Computed values

crystal, space group, system, method, remark, result, lab value
tetragonal Cd2TiO4, "P4_322, no. 95", -, MACE-MPA-0 (machine-learned potential), -, ΔE_f -2.05 eV per atom, -
monoclinic Cu2Ni3Sn2, "C2/m, no. 12", under an applied pressure of 6 GPa, r²SCAN, -, lattice parameter a 11.14 angstrom; unit cell dimension b 3.976 angstrom; c-axis lattice parameter 4.824 angstrom; mass density 8.581 g/cc; mean nearest-neighbor separation 2.409 angstrom; shortest bond length from Cu to its first coordination sphere 2.366 angstrom, -
cubic VCoSi, "F-43m, no. 216", -, LDA, -, atomic volume 12.6 Å^3/atom, "VCoSi (Pnma): volume = 12.23 Å³/atom (293 K, diffraction)"
PbGeTe6, P4/mmm, +0.8% biaxial strain in the (110) plane, r²SCAN, -, "near-Fermi-level density of states (DOS, window half-width ≈ 0.2 eV) 0.385 states/eV per atom; average in-plane stress (tensile positive) 0.325 GPa", -
tetragonal MnPt3Ni4, "P4/mmm, no. 123", (001)-plane biaxial strain: -0.5%, LDA, not the ground state, magnetic moment 0.29 μB/atom, -
rhombohedral MgLa2SiO6, "R-3, no. 148", (0001)-plane biaxial strain: -3.6%, PET-OMat-S (machine-learned potential), -, strain energy per atom 33.34 meV atom⁻¹; average in-plane stress (tensile positive) -13.75 GPa, -
tetragonal Ba2Zn7Cd, "P-4m2, no. 115", uniaxial strain ε = +1% along [110], GGA-PBEsol, -, "near-Fermi-level density of states (DOS, window half-width ≈ 0.2 eV) 0.720 states/eV per atom; strain energy per atom 0.146 meV atom⁻¹; uniaxial stress (+ tensile, − compressive) 0.146 GPa", -
rhombohedral Ru3Te4, "R-3m, no. 166", -, rev-vdW-DF2, -, atomic volume 23.2 Å^3/atom, -
cubic V6NiP, "Pm-3, no. 200", -, r2SCAN+rVV10, -, "near-Fermi-level density of states (DOS, window half-width ≈ 0.4 eV) 1.008 states/eV per atom; spin polarization near E_F 5.37 %; maximum local spin moment 0.450 Bohr magnetons", -
cubic Ba4AsSe3, "Pm-3m, no. 221", -, r²SCAN, -, ΔE_f -2.02 eV per atom, -
triclinic C38H40Cl6N6O2S2, "P-1, no. 2", under an applied pressure of 1 GPa, HSE06+D3(BJ), -, computed band gap 1.01 eV, -
rhombohedral HfZr4CN4, "R3m, no. 160", uniaxial strain ε = +1% along [1-100], r²SCAN, -, "near-Fermi-level density of states (DOS, window half-width ≈ 0.2 eV) 0.302 states/eV per atom; strain energy per atom 1.324 meV atom⁻¹; uniaxial stress (+ tensile, − compressive) 3.708 GPa", -
orthorhombic Cs2K2HfSe4, "C222, no. 21", -, GGA-PBEsol, -, computed band gap 2.38 eV, -
Mn3N2, I4/mmm, +1% biaxial strain in the (001) plane, r²SCAN, not the ground state, "near-Fermi-level density of states (DOS, window half-width ≈ 0.2 eV) 0.525 states/eV per atom; spin polarization near E_F 6.42 %; maximum local spin moment 3.141 Bohr magnetons", "unstrained Mn3N2 (I4/mmm): ordered moment = 3.4 μB (for Mn, 11 K, neutron powder diffraction)"
cubic CoIrAl, "F-43m, no. 216", uud spin arrangement, LDA, -, "near-Fermi-level density of states (DOS, window half-width ≈ 0.4 eV) 1.175 states/eV per atom; spin polarization near E_F -10.33 %; maximum local spin moment 1.519 Bohr magnetons; energy referenced to the solution from a parallel initial spin alignment 128.4 meV per Co atom", -
orthorhombic ScTiNi, "Pnma, no. 62", -, r2SCAN+rVV10, -, ΔE_f -0.37 eV per atom, -
MgZn6Se5Te2, R3m, -, HSE, -, "computed direct gap E_g,dir 1.247 eV", -
tetragonal SnSi4, "I-4m2, no. 119", (001)-plane biaxial strain: +1%, HSE, -, computed band gap 0.81 eV, -
monoclinic ZrVS3Se, "Pm, no. 6", -, rVV10, -, shortest bond length from V to its first coordination sphere 2.422 angstrom; distance from vanadium to the furthest atom in its first coordination sphere 2.520 angstrom, -
monoclinic Al3GaBP5, "Cm, no. 8", uniaxial strain ε = +2% along [001], TASK, -, computed band gap 1.79 eV, -
Ca2ScTaO6, P4/mmm, -, HSE03, -, computed band gap 2.99 eV, -
orthorhombic MnCoB2, "Pmc2_1, no. 26", under an applied pressure of 6 GPa, r²SCAN, -, magnetic moment 0.56 μB/atom, "Co0.5Mn0.5B (alloy, Pnma) at ambient pressure: saturation moment per atom = 0.4245 μB (VSM)"
tetragonal Pt2AgCu3, "P4/mmm, no. 123", -, vdW-DF3-opt1, -, "near-Fermi-level density of states (DOS, window half-width ≈ 0.2 eV) 0.498 states/eV per atom", -
NbMo, Pm-3m, -, LDA, -, "near-Fermi-level density of states (DOS, window half-width ≈ 0.2 eV) 0.556 states/eV per atom; mean Fermi speed 8.865 10⁵ m/s; G_VRH 89.94 GPa; Hill-averaged Young's modulus 240.2 GPa; elastic tensor component C11 423.8 GPa; elastic tensor component C12 152.4 GPa", -